Compound	Space group	Theory	Atomic volume [Å³ per atom]	experimental value
CoF3	I4/mcm, no. 140	r2SCAN+U	13.8	CoF3 (R-3c): volume = 12.09 Å³/atom (diffraction)